Simulation summary

Calculations on InYAl (space group P-62m) (on the lattice of InYZn) with DFT-r2SCAN yield a mean nearest-neighbor separation of 2.818 Å and a ⟨d_NN⟩ (Al site, 9-fold coordination) of 2.956 Å.

With SCAN, we obtain for alpha-MnSO4 ((001) plane strained biaxially by -2.4%) a magnetic moment per atom of 0.8 Bohr magnetons per atom.

With DFT-HSE06, we obtain for chalcopyrite ZnGeP2 (space group I-42d) (under uniaxial strain of +3% in the [110] direction) a V/N of 20 Å3/atom. Experiment gives unstrained ZnGeP2 (I-42d) a volume of 20.05 Å³/atom (diffraction).

With DFT-PBEsol, we obtain for cubic Rh7Co (space group Fm-3m) (remark: not the ground state) a magnetic moment per atom of 0.4 Bohr magnetons per atom.